Task: estimate the MACE-MPA-0 (machine-learned potential) result for Ti7Si4 (R-3m).
Answer: volume per atom 15.6 Å^3/atom

Task: estimate the GGA-PBEsol result for hexagonal lanthanum cobalt indium sulfide La3CoInS7 (P6_3) (spins ferromagnetic).
Answer: volume per atom 22.2 Å^3/atom
As measured, La3CoInS7 (P63) has a volume of 23.24 Å³/atom (173 K, diffraction).

Task: estimate the GGA-PBEsol result for tetragonal intermetallic MgZrRuRh (P4/nmm).
Answer: volume per atom 15.9 Å^3/atom

Task: estimate the optB88-vdW result for monoclinic platinum palladium silicide PtPdSi2 (P2_1/m).
Answer: volume per atom 15.5 Å^3/atom

Q: What does PET-OMat-S (machine-learned potential) give for tetragonal intermetallic CaTiIrAl (P4/nmm)?
A: The volume per atom is 17.5 Å^3/atom.

Q: What does r2SCAN+D3(BJ) give for orthorhombic ordered Ta3Te1.5S0.5 (Amm2)?
A: The volume per atom is 21.4 Å^3/atom.

Task: estimate the CHGNet 0.3.0 (machine-learned potential) result for Fe2Co3 (P3m1).
Answer: volume per atom 10.9 Å^3/atom

Q: What does PET-OMat-S (machine-learned potential) give for hexagonal intermetallic IrSn8 (P-62m)?
A: The volume per atom is 26.6 Å^3/atom.

Task: estimate the HSE06+D3(BJ) result for C6H12CuN2O8 (P-1).
Answer: volume per atom 9.1 Å^3/atom
Experimentally, C6H12CuN2O8 (P-1) has a volume of 9.14 Å³/atom (100 K, diffraction).

Task: estimate the PET-OMat-S (machine-learned potential) result for tetragonal intermetallic Y3Ru2Al (P4/mmm).
Answer: volume per atom 21.1 Å^3/atom

Task: estimate the r²SCAN result for AgCd2GaS2Se2 (Cm).
Answer: volume per atom 25.1 Å^3/atom

Task: estimate the r²SCAN result for tetragonal ScNbO4 (scandium orthoniobate) (P-4m2).
Answer: volume per atom 10.6 Å^3/atom

Task: estimate the PET-OMat-S (machine-learned potential) result for triclinic MgAg2SiTe3S (P1).
Answer: volume per atom 29.2 Å^3/atom

Task: estimate the HSE result for ScNb4 (C2/m).
Answer: volume per atom 18.7 Å^3/atom

Task: estimate the r²SCAN result for tetragonal intermetallic Fe2AgGa3 (P4/mmm) (spins alternating (110) planes).
Answer: volume per atom 14.0 Å^3/atom

Q: What does r²SCAN give for A15 Mo3Pt (Pm-3n)?
A: The volume per atom is 15.5 Å^3/atom.
In the lab, it shows a volume of 15.50 Å³/atom (diffraction).

Task: estimate the SevenNet-0 (machine-learned potential) result for Ag3SbO4 (C2/c).
Answer: volume per atom 16.5 Å^3/atom

Q: What does r²SCAN give for tetragonal intermetallic Ta2Ni3 (P4/nmm) (-0.5% biaxial strain in the (001) plane)?
A: The volume per atom is 13.4 Å^3/atom.

Task: estimate the r²SCAN result for orthorhombic Sc8AsP5Te2 (Immm).
Answer: volume per atom 20.6 Å^3/atom

Task: estimate the MS-B86bl result for trigonal ZnHg2SSe2 (P3m1) (at 6 GPa).
Answer: volume per atom 19.7 Å^3/atom

Q: What does HSE give for rhombohedral manganese aluminum titanium oxide MnAl2TiO6 (R3) (-0.5% biaxial strain in the (0001) plane) (remark: not the ground state)?
A: The volume per atom is 9.4 Å^3/atom.

Q: What does GGA-PBEsol give for Cu2Al3 (P-3m1)?
A: The volume per atom is 14.5 Å^3/atom.

Q: What does GGA-PBEsol give for trigonal BeHg2Se2Te (P3m1)?
A: The volume per atom is 26.5 Å^3/atom.

Task: estimate the r²SCAN result for tetragonal copper beryllium selenide CuBeSe2 (I-42d).
Answer: volume per atom 18.7 Å^3/atom

Task: estimate the rev-vdW-DF2 result for orthorhombic molybdenum tin telluride MoSnTe4 (Cmc2_1).
Answer: volume per atom 28.6 Å^3/atom

Q: What does r²SCAN give for monoclinic beryllium zinc telluride BeZnTe2 (Pm) (Pm order with 58% unlike pairs)?
A: The volume per atom is 25.5 Å^3/atom.

Task: estimate the HSE12s result for Ir2In5 (C2/c).
Answer: volume per atom 20.4 Å^3/atom

Task: estimate the PET-MAD-S 1.6 (machine-learned potential) result for triclinic Ag2SnGeSi2P6 (P1) (P1 order with 71% unlike pairs).
Answer: volume per atom 21.0 Å^3/atom

Task: estimate the GGA-PBEsol result for Ga3Al2AsNP3 (C2221) (+1% biaxial strain in the (001) plane).
Answer: volume per atom 18.5 Å^3/atom

Task: estimate the PET-OMAD-S (machine-learned potential) result for tetragonal lanthanum silver titanium oxide LaAgTiO4 (P4/nmm).
Answer: volume per atom 13.3 Å^3/atom
Measurements on it find a volume of 13.31 Å³/atom (diffraction).

Task: estimate the LAK result for orthorhombic ordered Sc0.2Al0.8N (Immm) (-3.6% biaxial strain in the (001) plane).
Answer: volume per atom 8.5 Å^3/atom

Task: estimate the r2SCAN+D3(BJ) result for triclinic C4H4Cl2 (P-1).
Answer: volume per atom 13.1 Å^3/atom